{"formula": "Mn2BiCl", "sg": "P3m1, no. 156", "xc": "r2SCANh", "calculated smallest direct gap [eV]": 0.608, "largest spin moment on one atom [μB]": 4.360}
{"formula": "W2Mo2S7Se", "sg": "Cm, no. 8", "case": "-2.4% biaxial strain parallel to (100)", "xc": "GFN1-xTB (tight binding)", "calculated smallest direct gap [eV]": 1.489}
{"formula": "SrSe", "sg": "Fm-3m, no. 225", "case": "shear strain of +2.4% between the [001] and [110] directions", "xc": "HSE06@PBE", "calculated smallest direct gap [eV]": 3.599, "measured": "unstrained SrSe (NaCl type, Fm-3m): smallest direct gap 4.47 eV (single crystal, 2 K, direct gap at X point)"}
{"formula": "TiSi2O6", "sg": "C222", "xc": "DFT-HSE06", "calculated smallest direct gap [eV]": 6.112}
{"formula": "BaCaTi2O6", "sg": "Amm2, no. 38", "case": "in the BaSrTi2O6 lattice", "xc": "DFT-PBEsol", "calculated smallest direct gap [eV]": 2.441}
{"formula": "beta-Hg2MoO4", "sg": "P21/c, no. 14", "case": "ε = +2.4% along [001], all other strain components zero", "xc": "r2SCAN+rVV10", "calculated smallest direct gap [eV]": 2.202}
{"formula": "Sb2O3", "sg": "Fdd2", "xc": "HSEsol", "calculated smallest direct gap [eV]": 3.759, "measured": "Sb2O3 (Pccn): optical gap 3.32 eV (taking the transition as direct, at an unstated temperature, by diffuse reflectance, on a powder)"}
{"formula": "MgZnO2", "sg": "Cm, no. 8", "xc": "HSE06@PBE", "calculated smallest direct gap [eV]": 3.712, "measured": "MgZnO2 (alloy, P63mc): band gap 4.5 eV (film)"}